First-principles data

## rhombohedral Sb, (11-20) face, 4.3 Å film
DFT (PBEsol) results
surface energy: 0.36 J/m²

## ordered Hg4.5Zn4.5PS8 [Cm], middle pair
CHGNet 0.3.0+D3(BJ) (machine-learned potential) results
interaction energy of the pair (negative for attraction): -0.114 eV

## Mg2H2O3 [P-3m1]
r2SCAN+D3(BJ) results
theoretical smallest direct gap: 4.895 eV

## Be1 Te1 [F-43m], Se replacing Te (Se_Te), 1 in 16
RPBE+D3 results
theoretical widest gap near the Fermi level: 3.129 eV
theoretical gap between filled and empty levels: 3.129 eV
experimental value: undoped Be1 Te1 (F-43m): band gap 2.8 eV (indirect)

## PdAu3 [I4/mmm]
r2SCAN meta-GGA results
theoretical band gap: 0.00 eV

## Cl1 F1 Li2 [P4/mmm]
DFT-LDA results
energy of mixing from LiF and LiCl in the Fm-3m structure: 203.0 meV/atom

## Se1 Te1 W1, neutral vacancy on the W sublattice (V_W) in a sheet, 36-atom cell
DFT (PBE) results
remark: doubtful
work function: 4.81 eV

## Fe1 Ni1 [P-6m2], (11-20) face, 7.6 Å film
vdW-DF-C09 results
remark: doubtful: it includes the strain energy of another functional's geometry
surface energy: 3.08 J/m²

## Ga4NP3 [P-4m2], neutral P interstitial, 32-atom cell
r2SCAN meta-GGA results
largest shift of a host atom: 0.942 Å

## B1 N1, atomically thin sheet
HSE06 hybrid DFT results
ionization energy: 6.63 eV

## Na2Ga3 [I4/mmm]
PET-MAD-S 1.6 (machine-learned potential) results
bulk modulus: 32 GPa

## 2H-WS2 [P6_3/mmc], atomically thin sheet, 2 layers
PBE0@PBE results
ionization energy: 5.95 eV
experimental value: WS2 (R3m): ionisation energy 5.74 eV (film, 1 layer)

## Mo1 S1 Te1 [R3m], atomically thin sheet, 2 layers
rSCAN results
remark: doubtful
work function: 6.04 eV

## TiBe [Imma]
DFT (PBEsol) results
density of states within about 0.4 eV of the Fermi level: 0.766 states/eV per atom

## Hf1 Pd1 Si1 [Pnma], (001) face, 11.4 Å film
DFT (PBE) results
mean distance to the nearest neighbour: 2.582 Å
distance between the film's outermost nuclei: 10.01 Å
shortest distance between two atoms: 2.470 Å

## InAlAs2 [R3m], neutral Al vacancy (site 1 of 2), 32-atom cell, from the pure elements
SevenNet-l3i5 (machine-learned potential) results
formation energy: 2.19 eV

## Cs4CaPbSn2Br12 [I4/mmm]
AM05 results
remark: doubtful: it includes the strain energy of another functional's geometry
energy of mixing from Cs2PbSnBr6 and Cs2CaSnBr6 in the P4/mmm structure: 2.239 meV/atom

## Hf1 S4 V1 [P2/m], atomically thin sheet, 2 layers
r2SCAN+rVV10 results
density of states within about 0.2 eV of the Fermi level: 0.300 states/eV per atom
spin polarisation near the Fermi level: 93.46 %
largest spin moment on one atom: 1.238 μB

## CsAg3S2 [C2/m], (100) surface, 21.9 Å film
DFT (PBEsol) results
electron affinity: 3.62 eV

## ordered Ca0.5Sr0.5O2 [I422], (100) face, 7.3 Å film
DFT (PBEsol) results
theoretical band gap: 2.37 eV

## ordered Sr0.5Ca0.5Zn2P2 [C2/m], (010) face, 6.0 Å film
PW91 results
theoretical band gap: 0.95 eV

## F1 K2 O3 P1 [Pnma], neutral vacancy on the K sublattice (V_K) (7-fold site), 28-atom cell
optB86b-vdW results
theoretical widest gap near the Fermi level: 4.842 eV
theoretical gap between filled and empty levels: 0.000 eV

## MnP-type NiSi, (001) face, 11.2 Å film
DFT (PBE) results
work function: 4.46 eV
experimental value: NiSi (Pnma): work function 4.84 eV (approximate value)

## Pt2 Sn3 [P6_3/mmc], neutral Sn-on-Pt antisite defect (Sn_Pt), 30-atom cell, Pt-rich
DFT (PBE) results
remark: doubtful: it includes the strain energy of another functional's geometry
formation energy: 3.25 eV